| Crystal | Space group | Method | Remark | Result | expt. |
|---|---|---|---|---|---|
| Cu3BrCl2 | P3m1 | r2SCAN+rVV10 | - | energy of formation -0.5 eV per atom | - |
| CuFeAsO5 | C2/c | a learned potential, which relaxed it where DFT didn't | - | volume, as a learned potential alone relaxes it 11.65 Å³ per atom; formation energy, as a learned potential alone relaxes it -1.374 eV per atom; energy above rivals, as a learned potential alone relaxes it 44 meV per atom | - |
| KMgSb | P4/nmm | r2SCAN | - | volume 32 Å³ per atom | volume 31.65 Å³/atom (diffraction) |
| Mn$_3$Sb | No. 63 | r2SCAN | - | bulk modulus 68 GPa | - |
| K$_3$O$_3$Tl | No. 12 | r2SCAN | the crystal is unstable | energy to give off O2 2.69 eV per molecule | - |
| RbSbSe | No. 62 | HSE06 | - | calculated band gap 1.1 eV | - |
| ordered Mg$_{0.2}$Hg$_{0.8}$Te | No. 119 | HSE06 | - | calculated least direct gap 0.44 eV; density 6.94 g/cm³; energy above competing phases 3 meV/atom | - |
| α-lithium aluminium hydride | - | a fit to the RPA's screening (on r2SCAN's bands) | - | inverse range of the screening 1.13 Å⁻¹ | - |
| LiVCl3 | P6322 | HSE06 | - | largest atomic moment 2.44 μB; magnetisation 0.00 T; lead of parallel spins over the best other order -134 meV per magnetic atom | - |
| Fe1 Mo1 O6 Sr2 | P4/mmm | r2SCAN | - | largest atomic moment 3.77 μB; magnetisation 0.00 T; size of the spin polarisation at Fermi level 0.0 %; lead of parallel spins over the best other order -13.4 meV per magnetic atom | Fe1 Mo1 O6 Sr2 (tetragonal double perovskite, I4/m): saturation magnetisation 0.339 T (low temperature) |
| BiF$_6$KNa$_2$ | No. 7 | r2SCAN+rVV10 | - | density 5.02 g/cm³; energy above competing phases 42 meV/atom; cohesive energy 3.96 eV/atom | - |
| NaAgO2 | C2/m | r2SCAN+rVV10 | - | density 5.36 g/cm³; energy above competing phases 28 meV/atom; cohesive energy 3.32 eV/atom | - |